Calculated properties

| Compound | Symmetry | Case | Method | Remark | Result | experiment |
|---|---|---|---|---|---|---|
| rhombohedral FrBe2BO3F2 | R32 | - | r2SCAN | - | lowest optical phonon at the zone centre (negative if imaginary) 62.86 cm⁻¹; mean electronic relative permittivity 2.309; long-wavelength refractive index (mean over directions) 1.520; birefringence (extraordinary less ordinary index) -0.056 | - |
| TiFeMo | Imma | - | r2SCAN | - | lowest optical phonon at the zone centre (negative if imaginary) 100.7 cm⁻¹ | - |
| hexagonal ScZr2Al6 | P6/mmm | - | PET-OMat-S (machine-learned potential) | - | lowest optical phonon at the zone centre (negative if imaginary) 117.5 cm⁻¹ | - |
| Ti3AgN2 | P63/mmc | - | PBEsol | - | lowest optical phonon at the zone centre (negative if imaginary) 44.18 cm⁻¹; resistivity from phonons at 300 K (in the basal plane) 43.49 μΩ cm; resistivity from phonons at 300 K (along c) 31.70 μΩ cm; electron-phonon coupling constant λ 0.534; electrons' mean free path at 300 K 3.818 nm | - |
| Ga2AlAsSb2 | P3m1 | - | PET-MAD-S 1.6 (machine-learned potential) | - | lowest optical phonon at the zone centre (negative if imaginary) 48.04 cm⁻¹; mean lattice thermal conductivity at 300 K 20.99 W/(m K); lattice thermal conductivity across the c axis at 300 K 22.23 W/(m K); lattice thermal conductivity along the c axis at 300 K 18.52 W/(m K); mean lattice thermal conductivity at 300 K with a single isotope of each element 21.36 W/(m K) | - |
| monoclinic VBiO5 | C2/c | on the lattice of VSbO5 | PET-OMAD-S (machine-learned potential) | - | lowest optical phonon at the zone centre (negative if imaginary) 26.33 cm⁻¹ | - |
| monoclinic Ba4Mg2BiAsSb2 | Pm | - | r2SCAN | - | lowest optical phonon at the zone centre (negative if imaginary) 42.04 cm⁻¹ | - |
| anti-NiAs-type NbN | - | - | r2SCAN | - | lowest optical phonon at the zone centre (negative if imaginary) 176.9 cm⁻¹; resistivity from phonons at 300 K (in the basal plane) 19.58 μΩ cm; resistivity from phonons at 300 K (along c) 15.41 μΩ cm; electron-phonon coupling constant λ 0.183; electrons' mean free path at 300 K 15.50 nm | NbN (Fm-3m): electron–phonon coupling constant 0.906 (by McMillan's formula); NbN (cubic, Fm-3m): resistivity 58 μΩ cm; NbN (fcc, Fm-3m): resistivity 78 μΩ cm |
| TaRhPtPd | I-4m2 | - | SevenNet-0 (machine-learned potential) | - | lowest optical phonon at the zone centre (negative if imaginary) 50.03 cm⁻¹ | - |
| NiAs-type NbS | - | -3% biaxial strain in the (10-10) plane | HSE06 | - | lowest optical phonon at the zone centre (negative if imaginary) 160.7 cm⁻¹ | - |
| cubic perovskite BaMoO3 | - | +1.2% biaxial strain in the (001) plane | HSE06 | - | lowest optical phonon at the zone centre (negative if imaginary) 138.7 cm⁻¹ | - |
| Zr2Ti3VO2 | Imm2 | - | r2SCAN | - | lowest optical phonon at the zone centre (negative if imaginary) 143.0 cm⁻¹ | - |
| tetragonal HfZr4Ag | P4/mmm | - | PET-OMAD-S (machine-learned potential) | - | lowest optical phonon at the zone centre (negative if imaginary) 58.58 cm⁻¹ | - |
| tetragonal VAu2 | I4/mmm | - | HSE06 | not the ground state | lowest optical phonon at the zone centre (negative if imaginary) 104.8 cm⁻¹ | - |
| rhombohedral In3AlN4 | R3m | - | GFN1-xTB (tight binding) | - | lowest optical phonon at the zone centre (negative if imaginary) 50.25 cm⁻¹ | - |
| trigonal Ca3Zn3S4Te2 | P3m1 | - | PBEsol | - | lowest optical phonon at the zone centre (negative if imaginary) -30.12 cm⁻¹ | - |
| D022 VNi3 | - | +1.5% biaxial strain in the (001) plane | HSEsol | - | lowest optical phonon at the zone centre (negative if imaginary) 199.6 cm⁻¹ | - |
| cubic Rb2TlRhF6 | Fm-3m | - | PET-OMat-S+D3(BJ) (machine-learned potential) | - | lowest optical phonon at the zone centre (negative if imaginary) -74.73 cm⁻¹ | - |
| tetragonal Sr2Se3 | I41md | at 3 GPa | HSE06 | - | lowest optical phonon at the zone centre (negative if imaginary) 25.19 cm⁻¹ | - |
| hexagonal Sr2Hg2PAs | P-6m2 | - | r2SCAN | - | lowest optical phonon at the zone centre (negative if imaginary) 31.10 cm⁻¹ | - |
| tetragonal In4As2PSb | I-4 | +2% biaxial strain in the (001) plane, other dimensions held | GFN1-xTB (tight binding) | - | lowest optical phonon at the zone centre (negative if imaginary) 25.20 cm⁻¹ | - |
| V6RuCo | Pm-3 | - | PET-OMat-S (machine-learned potential) | - | lowest optical phonon at the zone centre (negative if imaginary) 164.9 cm⁻¹ | - |
| rhombohedral Na2Li2BaP2 | R-3m | - | PBEsol | - | lowest optical phonon at the zone centre (negative if imaginary) 83.48 cm⁻¹; mean lattice thermal conductivity at 300 K 2.075 W/(m K); lattice thermal conductivity across the c axis at 300 K 2.438 W/(m K); lattice thermal conductivity along the c axis at 300 K 1.347 W/(m K); mean lattice thermal conductivity at 300 K with a single isotope of each element 2.080 W/(m K) | - |
| MgZnO2 | P-3m1 | - | PBEsol | - | lowest optical phonon at the zone centre (negative if imaginary) 82.24 cm⁻¹; mean lattice thermal conductivity at 300 K 6.238 W/(m K); lattice thermal conductivity across the c axis at 300 K 7.491 W/(m K); lattice thermal conductivity along the c axis at 300 K 3.733 W/(m K); mean lattice thermal conductivity at 300 K with a single isotope of each element 6.359 W/(m K) | - |